First-principles data

| Formula | Symmetry | Case | Functional | Remark | Result | expt. |
|---|---|---|---|---|---|---|
| Ti₂Pt₂GeSi₃ | Pm | - | PET-OMat-S (machine-learned potential) | - | bulk modulus 129 GPa | - |
| Sn₆SSe₃Te₂ | P3m1 | - | DFT (PBEsol) | - | bulk modulus 53 GPa | - |
| demicheleite-(Br) (BiSBr) | Pnma | - | PBE+D3(BJ) | - | lattice constant a 8.153 Å; lattice constant b 4.054 Å; lattice constant c 9.730 Å; density 6.629 g/cm³; mean distance to the nearest neighbour 2.769 Å; shortest distance from Bi to its first shell of neighbours 2.630 Å | a = 8.02, b = 4.01, c = 9.7 Å (diffraction, on the paper's own axes), density = 6.83 g/cm³ (298 K, X-ray) |
| MoInCsS₄ | F4̄3m | - | DFT (PBE) | - | electron effective mass 0.96 m_e | - |
| W₃TaS₈ | P6̄m2 | - | PET-OMat-S (machine-learned potential) | doubtful: it includes the strain energy of another functional's geometry | formation energy -0.86 eV/atom | - |
| In₂CuLi | F4̄3m | - | DFT (PBEsol) | doubtful | mean Fermi velocity 11.12 10⁵ m/s | - |
| Zn₃CdTe₄ | P3m1 | (0001) in-plane biaxial strain of +2.4% | DFT-LDA | - | hole mass (harmonic mean over directions) 0.184 m_e | - |
| PbGe₅ | C2/m | -1.5% [100] uniaxial strain | DFT (PBEsol) | doubtful | energy relative to the unstrained cell 1.482 meV/atom | - |